| formula | symmetry | system | experiment | method | remark | result |
|---|---|---|---|---|---|---|
| A15 niobium-germanium | - | - | volume 17.25 Å³/atom (diffraction) | LAK | - | average volume per atom 18.1 A^3/atom |
| molybdenum diselenide | - | 2D sheet, bilayer, 180° twist, Se on top of Se | - | PBE+D3(BJ) | - | electron affinity χ 3.88 eV |
| orthorhombic TiVO₄ | Cmmm | superlattice with a 1 + 1 repeat | - | DFT-r2SCAN | - | electronic density of states near the Fermi level (within about 0.4 eV) 0.390 states/eV per atom; spin polarisation of the electronic states near the Fermi level 99.97 %; largest local magnetic moment (spin contribution) 0.857 μB |
| Mn2Fe2Pt2CoNi | Pm | 1 + 1 superlattice | - | LDA (VWN) | doubtful: the average over energy may be far from the value at the Fermi level itself, and can even change the other way | electronic density of states near the Fermi level (within about 0.4 eV) 1.400 states/eV per atom |
| orthorhombic CuNi₂Ge₂ | Pmma | - | - | SevenNet-l3i5 (machine-learned potential) | - | θD from elastic constants 328.7 K |
| ZrTe2 | - | sheet | - | DFT-r2SCAN | - | work function φ 4.93 eV |
| rhombohedral B₂NAs | R3m | - | - | PET-OMat-S (machine-learned potential) | - | formation energy per atom 0.13 eV atom⁻¹ |
| indium monotelluride | - | 2D sheet, two monolayers stacked with a 180° twist, tellurium over hollow sites | - | PET-OMat-S+D3(BJ) (machine-learned potential) | - | interlayer binding energy Eb of the two sheets 0.314 J/m² |
| SnGeSeTe | Pmc21 | - | - | DFT-PBEsol | doubtful | me* 0.16 m0 |
| cubic potassium hexachlorotellurate | Fm-3m | - | - | DFT (LDA) | doubtful | mh* (harmonic average over directions) 1.366 m0 |
| PtS2 | - | sheet | - | DFT (LDA) | - | electron affinity χ 4.82 eV |
| In2Al2P2BiSb | Pc | 2 + 2 superlattice | - | DFT-PBE | - | volumetric mass density 5.154 g/cm3; average distance from each atom to its closest neighbor 2.581 angstrom; a-axis length 7.282 angstrom; unit-cell parameter b 8.349 angstrom; c-axis length 7.167 angstrom; conventional-cell β 90.79 deg |
| BaSrMoWO6 | P4/mmm | 2 + 2 superlattice | - | PET-OMat-S (machine-learned potential) | - | incompressibility 146 GPa |
| hexagonal CsVBr₃ | P6₃/mmc | - | volume 31.36 Å³/atom (diffraction) | DFT-r2SCAN | not the ground state | average volume per atom 32.7 A^3/atom |
| monoclinic Sn₂GeSiO₈ | Pm | - | - | DFT-PBEsol | - | mh* (harmonic average over directions) 1.510 m0 |
| trigonal WMoCo₃Ni₃ | P3m1 | superlattice with a 2 + 2 repeat | - | MACE-MPA-0 (machine-learned potential) | - | VRH shear modulus G 108.7 GPa; polycrystalline Young's modulus (Hill) 282.6 GPa |
| monoclinic Pt₂NiPdGe₄ | Pm | superlattice with a 1 + 1 repeat | - | SevenNet-l3i5 (machine-learned potential) | - | formation energy per atom -0.45 eV atom⁻¹ |
| NbSe2 | - | sheet, two layers, turned 180°, Se over Se | - | PBE+D3(BJ) | - | a-axis length 3.423 angstrom; average distance from each atom to its closest neighbor 2.594 angstrom; distance between the outermost atomic planes 10.12 angstrom; vertical separation of the two layer centers 6.745 angstrom |
| monoclinic PtNiSiGe | P2₁ | superlattice with a 2 + 2 repeat | - | DFT-PBEsol | doubtful: it includes the strain energy of another functional's geometry | formation energy per atom -0.53 eV atom⁻¹ |
| Ga2TeSe | - | sheet | - | LDA+SOC | doubtful | electron affinity χ 4.49 eV |
| orthorhombic PtPdGe₂ | Pmn2₁ | - | - | optB88-vdW | - | formation energy per atom -0.39 eV atom⁻¹ |
| TiSnO4 | P-421m | 2 + 2 superlattice | - | DFT-PBE | - | volumetric mass density 5.500 g/cm3; average distance from each atom to its closest neighbor 1.985 angstrom; a-axis length 4.723 angstrom; c-axis length 6.241 angstrom; Sn–neighbour distance averaged over the 6 closest atoms 2.082 angstrom; Ti–neighbour distance averaged over the 6 closest atoms 1.988 angstrom |
| TaNbC2 | P-6m2 | - | - | DFT-PBE | - | a-axis length 3.056 angstrom; c-axis length 5.752 angstrom; volumetric mass density 10.63 g/cm3; average distance from each atom to its closest neighbor 2.274 angstrom; Nb–neighbour distance averaged over the 6 closest atoms 2.280 angstrom |
| tetragonal In₂Ga₂Sb₃P | P-42m | superlattice with a 2 + 2 repeat | - | PET-OMAD-S (machine-learned potential) | - | average volume per atom 29.1 A^3/atom |
| Hf3ZrSi2N2 | Pm | - | - | LAK | - | electronic density of states near the Fermi level (within about 0.4 eV) 0.351 states/eV per atom |
| MoSeTe | - | 2D sheet, bilayer, 180° twist, Se on top of Te | - | PBE+D3(BJ) | - | calculated band gap 0.76 eV |
| monoclinic Ta₂Nb₂AsP₃ | Cm | superlattice with a 1 + 1 repeat | - | DFT-PBE | - | electronic density of states near the Fermi level (within about 0.4 eV) 0.237 states/eV per atom |
| hexagonal HfSi₂C₃ | P6₃mc | - | - | DFT-r2SCAN | - | mh* (harmonic average over directions) 0.538 m0 |
| monoclinic CaCdCl₄ | C2/m | - | - | SevenNet-0+D3(BJ) (machine-learned potential) | - | VRH shear modulus G 10.40 GPa; polycrystalline Young's modulus (Hill) 26.79 GPa; ω_max(Γ) of the simulation cell 241.0 1/cm |
| monoclinic ordered Sn₀.₅Ge₀.₅S | Cm | - | - | DFT-PBE | - | average volume per atom 23.1 A^3/atom |
| trigonal HgZnSSe | P3m1 | - | - | DFT-r2SCAN | - | a-axis length 4.086 angstrom; c-axis length 6.739 angstrom; volumetric mass density 6.427 g/cm3; average distance from each atom to its closest neighbor 2.421 angstrom; Hg–neighbour distance averaged over the 4 closest atoms 2.580 angstrom |
| rhombohedral HfTiCO | R3m | - | - | LAK | - | electronic density of states near the Fermi level (within about 0.4 eV) 0.350 states/eV per atom |